crystal	symmetry	case	method	workfunction [eV]	experiment
La6Ti3O5Se9	C2/m	(201) surface, ending in half a plane of Se over La	r2SCAN meta-GGA	3.18	-
(100)-oriented CaZn2In surface	Pmma	terminated by CaZnIn over Zn	r2SCAN meta-GGA	3.54	-
Ti7SiN8	Fm-3m	(311) surface, ending in 2 N (out of 3 N) over 4 Ti	r2SCAN meta-GGA	3.69	-
(011)-oriented LaCo5 surface	Imma	terminated by a half-occupied layer of La over 2 Co	r2SCAN meta-GGA	2.81	-
(103)-oriented ThSiSe surface	I4/mmm	terminated by a half-occupied layer of Si over Se	r2SCAN meta-GGA	4.31	-
(011)-oriented MoRu6Al5 surface	Immm	terminated by a half-occupied layer of Ru over Al, Ru, Al, Ru, Al, Ru and Mo	r2SCAN meta-GGA	4.27	-
(111)-oriented Ca2Pd2Ge surface	Fdd2	terminated by Ca over Ge	r2SCAN meta-GGA	2.61	-
(001)-oriented La6Ir2Te3Se surface	C2/m	terminated by La over Te	r²SCAN+rVV10	3.06	-
(110)-oriented Pr2AlGe6 surface	C2/m	terminated by 2 Ge over 2 Ge	r2SCAN meta-GGA	4.44	-
(001)-oriented FeCo3 surface	P4/mmm	terminated by Co over Co and Co	r2SCAN meta-GGA	3.94	-
(131)-oriented SrIn surface	Fdd2	terminated by a half-occupied layer of Sr over In, SrIn (out of SrIn2) and Sr2In	r2SCAN meta-GGA	2.72	-
(10-11)-oriented alpha-thallium surface	-	terminated by Tl over Tl	r2SCAN meta-GGA	3.40	Tl (P63/mmc): work function 3.84 eV (compiled value for the polycrystalline element)